Benchmark for NH4Ti(C2O4)2·2H2O (P6422)

Volume: calculated: r²SCAN+U+rVV10 10.35 Å³/atom | experiment: 10.45 Å³/atom (130 K, diffraction); 10.49 Å³/atom (298 K, diffraction); 10.47 Å³/atom (298 K, diffraction)